{"formula": "MoO6W", "sg": "P2_1", "xc": "HSE06@PBE", "theoretical band-gap energy [eV]": 3.0}
{"formula": "Bi3SbS3Te3", "case": "sheet", "xc": "r²SCAN", "theoretical band-gap energy [eV]": 1.0}
{"formula": "Ge2Bi4Se3Te5", "sg": "R3m", "xc": "r2SCAN+rVV10", "theoretical band-gap energy [eV]": 0.0}
{"formula": "anatase-type O2Sn", "case": "on the lattice of ZrO2", "xc": "HSE", "theoretical band-gap energy [eV]": 2.9, "experiment": "O2Sn (P42/mnm): band gap = 3.5 eV (n-type electrode)"}
{"formula": "Cd4PbTe5", "sg": "C2/m", "xc": "GGA-PBEsol", "theoretical band-gap energy [eV]": 0.0}
{"formula": "ScInN2", "sg": "P4/mmm", "case": "+1% uniaxial strain along [001]", "xc": "GW (G₀W₀@PBE)", "theoretical band-gap energy [eV]": 1.3}
{"formula": "AlBNP", "sg": "P-6m2", "xc": "GGA-PBEsol", "remark": "doubtful: the gap is so narrow that the bands may be crossed or inverted", "theoretical band-gap energy [eV]": 0.1}
{"formula": "Ga2PAs", "sg": "Pm", "xc": "PBE0", "theoretical band-gap energy [eV]": 2.6, "experiment": "Ga2PAs (alloy, F-43m): band gap = 2.0 eV (300 K)"}
{"formula": "O9PbSr2Ti3", "sg": "P4/mmm", "case": "at 8 GPa", "xc": "GGA-PBE", "theoretical band-gap energy [eV]": 1.9}
{"formula": "PtNiSi2", "sg": "Pmc21", "case": "+2.4% uniaxial strain along [010]", "xc": "GGA-PBEsol", "theoretical band-gap energy [eV]": 0.0}
{"formula": "HfRh3", "sg": "Pm-3m", "case": "-3.6% biaxial strain in the (001) plane, other dimensions held", "xc": "rev-vdW-DF2", "theoretical band-gap energy [eV]": 0.0, "experiment": "unstrained HfRh3 (Cu3Au type, Pm-3m): band gap = 0 eV (a metal, no gap)"}
{"formula": "ZrTi3O8", "sg": "Pm", "case": "+1% uniaxial strain along [100]", "xc": "SCAN", "theoretical band-gap energy [eV]": 3.3}
{"formula": "1T-Se2Ta", "case": "-4.5% biaxial strain in the (0001) plane", "xc": "LDA", "theoretical band-gap energy [eV]": 0.0, "experiment": "unstrained Se2Ta (phase not stated): band gap = 0 eV (a metal, no gap)"}
{"formula": "t-HfO2", "case": "+2.4% uniaxial strain along [001], other dimensions held", "xc": "HSE06@PBE", "theoretical band-gap energy [eV]": 6.5, "experiment": "unstrained HfO2 (monoclinic, P21/c): band gap = 5.7 eV"}
{"formula": "KTlBr2", "sg": "P-3m1", "xc": "HSE", "theoretical band-gap energy [eV]": 4.0}
{"formula": "FeNaO6Y2", "sg": "R-3", "case": "+3% uniaxial strain along [0001]", "xc": "mBJ", "theoretical band-gap energy [eV]": 1.9}
{"formula": "ClCs", "sg": "Pm-3m", "case": "-1.5% biaxial strain in the (110) plane", "xc": "GW (G₀W₀@LDA)", "theoretical band-gap energy [eV]": 7.7, "experiment": "unstrained ClCs (ClCs type, Pm-3m): band gap = 8.3 eV (mostly low-temperature values)"}
{"formula": "Mo3S8W", "sg": "Imm2", "case": "+1% uniaxial strain along [100]", "xc": "LDA", "theoretical band-gap energy [eV]": 0.7}
{"formula": "α-OPb", "sg": "P4/nmm", "xc": "PBEsol+D3(BJ)", "theoretical band-gap energy [eV]": 1.2, "experiment": "band gap = 1.94 eV (300 K, optical absorption)"}
{"formula": "C2HfSi2Sn", "sg": "Imm2", "case": "on the lattice of GeSi2C2Sn", "xc": "GGA-PBEsol", "theoretical band-gap energy [eV]": 0.0}
{"formula": "Ga5P3As2", "sg": "I-4m2", "case": "on the lattice of In5P3As2", "xc": "B3LYP", "theoretical band-gap energy [eV]": 0.3, "experiment": "unstrained GaAs0.4P0.6 (alloy, F-43m): band gap = 2.1 eV (300 K)"}
{"formula": "Ti", "sg": "Im-3m", "xc": "r²SCAN", "theoretical band-gap energy [eV]": 0.0, "experiment": "band gap = 0 eV (β (bcc), metallic, no gap)"}
{"formula": "C4Si2Ta3Ti3", "sg": "P3m1", "case": "+3% biaxial strain in the (10-10) plane", "xc": "GGA-PBEsol", "theoretical band-gap energy [eV]": 0.0}
{"formula": "Cl6MnTi", "case": "two-dimensional crystal, -1.2% biaxial strain in its plane", "xc": "GGA-PBEsol", "theoretical band-gap energy [eV]": 0.6}